Computed values

TiZr₂ (space group No. 62) by r²SCAN => real part of the dielectric function at 633 nm -5.5, Im(ε) at 633 nm 30
ordered AgIn₀.₅Ga₁.₅ (space group No. 166) by r²SCAN => real part of the dielectric function at 633 nm -34, Im(ε) at 633 nm 23
SnPd₁₅Mg₄ (space group No. 123) by r²SCAN => density of states at the Fermi energy 0.82 per eV per atom
Pd₂Mg (space group No. 12) by r²SCAN => principal EFG component Vzz at the Mg site 0.34 ×10²¹ V/m², quadrupole asymmetry parameter for magnesium 0.43, modulus of the magnesium nuclear quadrupole coupling e²Qq/h 1.62 MHz, frequency of the uppermost Mg NQR line 0.471 MHz
Bi₄CuPd₁₅ (space group No. 123) by r²SCAN => Fermi-level density of states g(EF) in the presence of SOC 0.39 per eV per atom
Ba3ZnP3 (space group Cmce) by r²SCAN+rVV10 => density of states at the Fermi energy 0.79 per eV per atom
CuPtPd₂ (space group No. 63) by r²SCAN => magnetic polarization J 0.13 T, P(EF) -30 %
NpCeO₂Te (space group No. 107) by r²SCAN => total magnetic moment per atom 0.0 μ_B/atom
Th4P3S (space group R-3m) by r²SCAN => ε2^inter(0.5 eV) 39, ε2^inter(0.75 eV) 30, ε2^inter(1 eV) 12, ε2^inter(1.25 eV) 6.0, ε2^inter(1.5 eV) 4.0, ε2^inter(2 eV) 3.3
Zr2CoAl3 (space group R-3m) by r²SCAN => resistivity–mean free path product along the worst axis 27.9 ×10⁻¹⁶ Ω m²
In₃IrRhZr₃ (space group No. 174) by r²SCAN => resistivity–mean free path product along the worst axis 40.0 ×10⁻¹⁶ Ω m²
Y3Ni2Ru (space group P4/mmm) by r²SCAN => mean Bader atomic volume of yttrium 15.2 Å³, mean Bader atomic volume of nickel 22.3 Å³, mean Bader atomic volume of ruthenium 25.3 Å³
Ag₂Ni₃HP₃O₁₂ (space group No. 46) by HSE => largest unsigned sphere-projected magnetic moment among nickel sites 1.74 μB
Ni₄ScGe₂ (space group No. 136) by r²SCAN => minimum Ni–Ge interatomic distance 2.34 Å, minimum Sc–Ge interatomic distance 2.81 Å
Hf5ZrN4 (space group C2/m) by r²SCAN (remark: metallic, and in good metals electrons carry most of the heat) => B/G 1.94, longitudinal wave velocity 5.38 km/s, transverse sound velocity 2.97 km/s, vm 3.31 km/s, Debye temperature 409 K, minimum lattice contribution to the thermal conductivity 1.1 W/(m·K)
AgPaV2O8 (space group P-3m1) by r²SCAN => average volume per atom 16 Å³ per atom
Ni₂Fe (space group No. 12) by r²SCAN => average volume per atom 11 Å³ per atom
LiGaMo2O8 (space group P-1) by r²SCAN => formation enthalpy -2.2 eV atom⁻¹
PuIn3 (space group Pm-3m) by r²SCAN => density of states at the Fermi energy 0.69 per eV per atom
Au14InSb (space group Amm2) by r²SCAN => average volume per atom 18 Å³ per atom
MoTi₂C₃ (space group No. 62) by r²SCAN (remark: metallic, and in good metals electrons carry most of the heat) => B/G 1.36, longitudinal wave velocity 9.55 km/s, transverse sound velocity 5.82 km/s, vm 6.43 km/s, Debye temperature 884 K, minimum lattice contribution to the thermal conductivity 2.5 W/(m·K)
C₁₉H₁₃BF₂N₂O₂ (space group No. 9) by r²SCAN+rVV10 => formation enthalpy -0.3 eV atom⁻¹
KYTe₂O₆ (space group No. 62) by r²SCAN => average volume per atom 18 Å³ per atom; vs measured: volume = 17.39 Å³/atom (298 K, diffraction)
Cs₂LiCmCl₆ (space group No. 225) by HSE => theoretical band gap 6.1 eV
AuCa₂Ge (space group No. 123) by r²SCAN => hyperbolic window width 0.00 eV, average interband ε₂ between 800 and 2500 nm 37
Lu2Os2Si2C (space group C2/m) by r²SCAN => reflectance (λ = 450 nm) 45 %, reflectance (λ = 550 nm) 41 %, reflectance (λ = 633 nm) 45 %, reflectance (λ = 650 nm) 46 %
PdIrMg₄La₂ (space group No. 38) by r²SCAN => ε2^inter(0.5 eV) 63, ε2^inter(0.75 eV) 47, ε2^inter(1 eV) 28, ε2^inter(1.25 eV) 25, ε2^inter(1.5 eV) 23, ε2^inter(2 eV) 18
CdAg₃K₃Br₈ (space group No. 166) by r²SCAN+rVV10 => average volume per atom 30 Å³ per atom
Al₃Mn₂ (space group No. 213) by r²SCAN => average Bader charge of Mn -0.68 e, average Bader charge of Al 0.45 e
Y₃Ba₃NaSi₆O₂₀ (space group No. 40) by r²SCAN => C44 40.4 GPa, C55 46.5 GPa, C66 52.1 GPa
Rb3K2InCl6 (space group C2/m) by HSE => theoretical band gap 4.2 eV
AuHfN (space group Pmmn) by r²SCAN => Fermi-level density of states g(EF) in the presence of SOC 0.15 per eV per atom